DFT-PBE run on orthorhombic Al2 As3 Ga1 [Imm2], (010) face, 12.1 Å film finished: theoretical VBM–CBM gap = 0.99 eV
DFT-PBEsol run on Cd3 Sc1, (0001)-cut slab, about 7 Å thick finished: theoretical VBM–CBM gap = 0.00 eV
rVV10 run on orthorhombic B1 Co1 [Pnma], (100) face, 10.2 Å film finished: theoretical VBM–CBM gap = 0.00 eV; vs experiment: bulk B1 Co1 (Pnma): band gap 0 eV (a metal, no gap)
HSE06@PBE run on orthorhombic O6 Si2 Sn1 [C222] finished: theoretical VBM–CBM gap = 5.15 eV
PBE0@PBE run on rh-In2O3 finished: theoretical VBM–CBM gap = 3.17 eV; vs experiment: optical gap 3.7 eV (corundum (α))
DFT-PBE run on 2H-WTe2 finished: theoretical VBM–CBM gap = 0.79 eV; vs experiment: WTe2 (1T', 6-layer polytype): band gap 0.06 eV (quantum spin Hall monolayer on bilayer graphene/6H-SiC, ARPES)
rev-vdW-DF2 run on tetragonal Hf1 N2 Zr1 [I41/amd], (001) face, 4.6 Å film finished: theoretical VBM–CBM gap = 0.00 eV
SCAN run on tetragonal Ba2 O6 Pb1 Sn1 [I4/m], (100) face, 11.8 Å film finished: theoretical VBM–CBM gap = 0.48 eV
DFT-HSE06 run on trigonal Al2 As2 Ga1 Sb1 [P3m1], (11-20) face, 6.2 Å film finished: theoretical VBM–CBM gap = 0.72 eV
RPBE run on Cr1 Ge1 Te3, two-dimensional (2D) nanosheet finished: theoretical VBM–CBM gap = 0.45 eV
HSE06@PBE run on wurtzite ZnO [P63mc], (10-10) face, 11.2 Å film finished: theoretical VBM–CBM gap = 2.57 eV; vs experiment: bulk ZnO (P63mc): band gap 3.25 eV (direct)
HSE06@PBE run on t-ZrO2, (100) face, 10.8 Å film finished: theoretical VBM–CBM gap = 5.37 eV; vs experiment: bulk ZrO2 (tetragonal, P42/nmc): band gap 5.8 eV
HSE06@PBE run on GaAlO3 [R-3], (0001) surface, 17.7 Å film finished: theoretical VBM–CBM gap = 5.60 eV; vs experiment: GaAlO3 (alloy, R-3c): band gap 6.45 eV (film, XPS energy-loss onset)
PW91 run on trigonal Cd2 Mg1 S4 Zn1 [P3m1] finished: theoretical VBM–CBM gap = 1.73 eV
DFT-PBE run on tetragonal Ba1 Cl4 Sr1 [P4/mmm], (101) face, 8.2 Å film finished: theoretical VBM–CBM gap = 5.23 eV
DFT-r2SCAN run on MnCoB4 [Pmm2], (110) surface, 9.4 Å film finished: theoretical VBM–CBM gap = 0.00 eV
PBE0 run on anatase (TiO2) finished: theoretical VBM–CBM gap = 4.31 eV; vs experiment: band gap 3.2 eV (anatase, bulk value)
revPBE run on trigonal Ag2 Au1 [P-3m1], (10-11) face, 12.0 Å film finished: theoretical VBM–CBM gap = 0.00 eV
HSE06@PBE run on O2 Si1, (100)-cut slab, about 10 Å thick, with S for the outermost O finished: theoretical VBM–CBM gap = 1.66 eV
DFT-r2SCAN run on monoclinic Co1 Rh1 [C2/m], (001) face, 7.9 Å film finished: theoretical VBM–CBM gap = 0.00 eV
GW (G₀W₀@PBE) run on monoclinic Ge1 N2 O1 Si1 [Cc] finished: theoretical VBM–CBM gap = 5.97 eV
LAK run on monoclinic Cd3 Mg1 S1 Se2 Te1 [Pm] finished: theoretical VBM–CBM gap = 1.73 eV
DFT-PBEsol run on D019 Fe3Ga, (0001) face, 8.2 Å film finished: theoretical VBM–CBM gap = 0.00 eV
DFT-HSE06 run on MnZnS2 [P3m1] (remark: not the ground state) finished: theoretical VBM–CBM gap = 2.35 eV
r²SCAN+rVV10 run on monoclinic Ge1 Ni1 Pt1 Si1 [P21/m], (010) face, 5.3 Å film finished: theoretical VBM–CBM gap = 0.00 eV
rSCAN run on rhombohedral Al2 N1 P1 [R3m], (11-20) face, 5.2 Å film finished: theoretical VBM–CBM gap = 1.10 eV
DFT-PBE run on CsTlI3 [Pm-3m] finished: theoretical VBM–CBM gap = 0.00 eV
B3LYP run on Sr2TiZrO6 [P4/mcc] finished: theoretical VBM–CBM gap = 4.35 eV
DFT-r2SCAN run on orthorhombic Ge3 Si5 Sn2 [Imm2] finished: theoretical VBM–CBM gap = 0.20 eV
PBE0@PBE run on Al1 N1, (110)-cut slab, about 9 Å thick finished: theoretical VBM–CBM gap = 2.98 eV
DFT-PBE run on rhombohedral Al1 Ga1 Sb2 [R3m], (11-20) face, 8.8 Å film finished: theoretical VBM–CBM gap = 0.72 eV
HSE06@PBE run on monoclinic Be2 Na2 O3 [P21/c], (001) face, 4.9 Å film finished: theoretical VBM–CBM gap = 4.50 eV